DFT results

Task: estimate the PBEsol+D3(BJ) result for K2Cs4SbP in P-6m2.
Answer: theoretical band gap 0.3 eV

Experiment gives MoSe2 (P63/mmc) at ambient pressure a refractive index of 4.22.
Q: What does revTPSS give for MoSe2 in P-6m2 (at 1 GPa)?
A: The optical absorption threshold at 10 per micron is 1.794 eV, the power reflection coefficient at 589 nm is 43.46 %, the refractive index at 589 nm is 4.729, the k at 589 nm is 0.798, the refractive index at 193 nm is 1.352 and the k at 193 nm is 2.386.

Task: estimate the Stillinger-Weber (force field) result for Hg3SeTe2 in Cm (Cm order).
Answer: volume 32 A^3/atom

Experiment gives La2CuO4 (Cmce) a volume of 13.63 Å³/atom (diffraction).
Q: What does DFT-r2SCAN give for La2CuO4 in Cmce?
A: The volume is 14 A^3/atom.

Experiment gives Cu2GeSe3 (tetragonal) at ambient pressure a density of 5.63 g/cm³ (X-ray density, X-ray diffraction).
Task: estimate the DFT-PBEsol result for Cu2GeSe3 in Fdd2 (at 6 GPa).
Answer: cell length a 7.653 angstrom, unit cell dimension b 23.03 angstrom, c 10.79 angstrom, calculated density 6.101 g cm⁻³, avg. NN distance r_NN 2.323 angstrom and smallest first-neighbour distance of selenium 2.307 angstrom

Q: What does PET-OMat-S (machine-learned potential) give for Ni4Pt2FeMn in Pmm2 (remark: without LO-TO splitting)?
A: The highest-frequency Γ mode without LO–TO splitting is 256 1/cm.

Task: estimate the rSCAN result for MnY2S4 in Fd-3m.
Answer: m_h* (harmonic average over directions) 0.507 m0 and maximum site-projected spin moment 4.364 μB

Q: What does DFT-PBEsol give for HfZrSi4C6 in Cm?
A: The median of the energy distribution of optical transitions is 4.305 eV.

Task: estimate the HSE06+D3(BJ) result for C7H13Cl2N in P212121.
Answer: theoretical band gap 6.4 eV

As measured, NbO2 (I41/a) has a density of 5.9 g/cm³ (X-ray).
Task: estimate the DFT-r2SCAN result for NbO2 in I41/amd.
Answer: calculated density 5.849 g cm⁻³, avg. NN distance r_NN 2.008 angstrom, cell length a 4.015 angstrom, c 8.798 angstrom and shortest interatomic distance involving Nb 2.008 angstrom

Task: estimate the rev-vdW-DF2 result for TaW2S6 in Cm (-1.6% uniaxial strain along [010]).
Answer: theoretical band gap 0.0 eV

Q: What does r²SCAN+rVV10 give for SnGe3 in Imm2?
A: The volume is 25 A^3/atom.

Q: What does r²SCAN+rVV10 give for ZrTaSnTe6 in Cm?
A: The calculated density is 6.979 g cm⁻³, the avg. NN distance r_NN is 2.840 angstrom, the cell length a is 21.44 angstrom, the unit cell dimension b is 3.873 angstrom, the c is 6.631 angstrom and the angle β between the conventional lattice vectors a and c is 91.77 deg.

Task: estimate the PET-MAD-S 1.6 (machine-learned potential) result for CaTcF6 in R-3.
Answer: bulk modulus B 60 GPa

Task: estimate the DFT-r2SCAN result for Sn2Hf6As in P-62m.
Answer: volume 21 A^3/atom

Task: estimate the DFT-PBEsol result for OsLiCl6 in R-3m (at 1 GPa).
Answer: maximum site-projected spin moment 1.868 μB

Task: estimate the HSE06+D3(BJ) result for SbBiTe3 in C2/m.
Answer: theoretical E_g (direct) 0.669 eV

Q: What does HSE06+D3(BJ) give for Te2O3F2 in P-1 (+1.2% uniaxial strain along [100])?
A: The theoretical E_g (direct) is 4.800 eV and the median of the energy distribution of optical transitions is 8.371 eV.

Experimentally, Kr (solid, Fm-3m) has a band gap of 11.7 eV (20 K, optical absorption).
Task: estimate the HSE06+D3 result for Kr in Fm-3m.
Answer: theoretical E_g (direct) 8.650 eV and median of the energy distribution of optical transitions 14.26 eV

Task: estimate the PET-MAD-S 1.6 (machine-learned potential) result for Hg2CdMgSe4 in P4mm.
Answer: C44 23.46 GPa, ν_H 0.306, polycrystalline longitudinal sound velocity 3.518 km/s, transverse acoustic velocity v_T in polycrystalline form 1.859 km/s and Debye temperature derived from elastic moduli 217.1 K

Q: What does DFT-HSE06 give for BiLaRb2S4 in P2/m (at 2 GPa)?
A: The theoretical E_g (direct) is 2.966 eV.

Task: estimate the mBEEF result for GaAgTe2 in F-43m (remark: doubtful: it includes the strain energy of another functional's geometry).
Answer: configurational energy (P-4m2 ordering taken as zero) 77.90 meV/atom

Task: estimate the HSEsol result for antiperovskite InSc3N (at 3 GPa).
Answer: near-Fermi-level density of states (DOS, window half-width ≈ 0.2 eV) 0.370 states/eV per atom

In experiments on unstrained Se (trigonal, P3121), the hole mass is 1.4 m_e (density-of-states).
Task: estimate the MS2 result for trigonal Se in P3121 (+1.5% uniaxial strain along [11-20]) (remark: doubtful).
Answer: m_h* (harmonic average over directions) 0.422 m0